Calculated properties

PET-OMAD-S (machine-learned potential) predicts that CuCo2AlO4 [C2/m] has a bulk modulus of 189 GPa.
PET-OMat-S (machine-learned potential) gives LiNbMoO6 [R3] a bulk modulus of 61 GPa.
LDA predicts that SiGe [P63/mmc] has a bulk modulus of 84 GPa.
PBE gives TaNbP2 [Imm2] a bulk modulus of 196 GPa.
PET-OMat-S (machine-learned potential) predicts that FeRhPtAl [Pmmm] has a bulk modulus of 183 GPa.
PET-OMAD-S (machine-learned potential) gives Ti6C5 [C2/m] a bulk modulus of 191 GPa.
MACE-MPA-0 (machine-learned potential) gives GaAl6P7 [R3m] a bulk modulus of 93 GPa.
PBE predicts that GaInAsSb [R3m] has a bulk modulus of 46 GPa.
MACE-MPA-0 (machine-learned potential) gives CoCu2Al2 [Imm2] a bulk modulus of 123 GPa.
PBEsol gives cobalt monosilicide [P63/mmc] (initial structure: NiAs type) a bulk modulus of 199 GPa. Measurements on CoSi (P213) find a bulk modulus of 207 GPa.
MACE-MPA-0 (machine-learned potential) predicts that MgCd2ZnO4 [P3m1] has a bulk modulus of 101 GPa.
GFN1-xTB (tight binding) gives In3Al5P8 [Cm] a bulk modulus of 69 GPa.